[r2SCAN] Ba3SrSn2O8 (Cm) (remark: doubtful): harmonic mean of the directional hole effective masses = 1.509 m₀
[r2SCAN] W2B (I4/mcm), Al substituting for W, 1 in 16: density of states within about 0.4 eV of the Fermi energy = 0.443 states/eV per atom
[MACE-MPA-0+D3(BJ) (machine-learned potential)] Ag3Sc2AlO6 (C2/m): transverse acoustic velocity v_T in polycrystalline form = 3.085 km s⁻¹, Debye temperature from elastic constants = 439.0 K
[r2SCAN] CuBS2 (I-42d), Ti_Cu, 10% Ti-doped: length of lattice vector a = 5.029 Å, lattice constant c = 9.009 Å, avg. dopant–NN distance (4 neighbors) = 2.376 Å, relative variation of the volume per atom = 1.306 %
[HSE06] Pb4SnTe5 (001) surface (I4/mmm), 16.0 Å thick film: theoretical smallest valence-to-conduction band gap at the same k-point = 0.948 eV; vs lab value: Pb0.8Sn0.2Te (alloy, Fm-3m): band gap = 0.21 eV (300 K, p-type, near-surface region, from extrapolation of capacitance curve, electrolyte capacitance-voltage)
[rMS-RPBEl] ZrAsS (C2/m), neutral V_S, 30 atoms per supercell, pure elements as reference (remark: doubtful: it includes the strain energy of another functional's geometry): formation energy E_f = 2.68 eV
[r²SCAN+D3(BJ)-ATM] YCd2SbO6 (R3), neutral V_Sb, 40 atoms per supercell, pure elements as reference (remark: doubtful: it includes the strain energy of another functional's geometry): formation energy E_f = 14.25 eV
[PET-MAD-S 1.6 (machine-learned potential)] In2PSb (Ima2): Debye temperature from elastic constants = 224.2 K
[optB88-vdW] La2Au2Al (101) surface (P4/mbm), 10.8 Å thick film: workfunction = 2.44 eV
[r2SCAN] VRu2Si (P4/mmm), Ti substituting for V, 1 in 8 (remark: doubtful): density of states within about 0.4 eV of the Fermi energy = 0.545 states/eV per atom, spin polarisation in the vicinity of the Fermi level = 70.49 %, net magnetic moment of the simulation cell (spin only) = 6.585 Bohr magnetons
[r2SCAN] BeZn7Te8 (Amm2): theoretical largest energy gap near the Fermi level = 2.028 eV, theoretical ε(lowest unoccupied) − ε(highest occupied) = 2.028 eV
[r2SCAN] Pd4AgO8 (C2/m), (110) surface, 15.6 Å film: workfunction = 6.55 eV
[HSE06] Ge3Si8C (Cm), neutral Ge vacancy (next to 1 C), 36-atom cell, from the pure elements (remark: doubtful: it includes the strain energy of another functional's geometry): formation energy E_f = 1.52 eV
[r2SCAN] Cu3AsS4 (P-43m): density of states within about 0.4 eV of the Fermi energy = 0.349 states/eV per atom
[PBEsol] YTiCu3Pd3 (Pm): volume = 14.9 Å³/atom
[HSE06] Ti2IrRh9 (P4/mmm), neutral V_Rh (site 2 of 4), 48 atoms per supercell, pure elements as reference (remark: doubtful: it includes the strain energy of another functional's geometry): formation energy E_f = 3.33 eV
[PBEsol] ScPtNiGa (P-6m2): volume = 15.5 Å³/atom
[HSE06] AuCu2Sn4 (0001) surface (R-3m), 8.9 Å thick film (remark: doubtful: it includes the strain energy of another functional's geometry): γ_surf = 0.73 J/m2
[HSE06] ZnO (110) surface (I4cm), 4.5 Å thick film: electron affinity (EA) = 3.78 eV; vs lab value: ZnO (P63mc): electron affinity = 4.3 eV (n-type)
[PBEsol] zircon-type BiVO4: bulk modulus B = 122 GPa; vs lab value: BiVO4 (C2/c): bulk modulus = 150 GPa
[r2SCAN] Lu4Te3SO3 (C2): refractive index at 193 nm = 2.180, k (193 nm) = 1.734
[r2SCAN] Ca2AgAuAs2 (P-6m2): density of states within about 0.2 eV of the Fermi energy = 0.022 states/eV per atom
[r²SCAN+D3(BJ)] YZnPS (R-3m), two-dimensional crystal, 1L: theoretical smallest valence-to-conduction band gap at the same k-point = 1.498 eV
[r2SCAN] Cu2ZnSiSe4 (Pmn21): length of lattice vector a = 7.738 Å, unit cell dimension b = 6.771 Å, lattice constant c = 6.451 Å; vs lab value: a = 7.83, b = 6.737, c = 6.449 Å (295 K, X-ray powder diffraction, on the paper's own axes)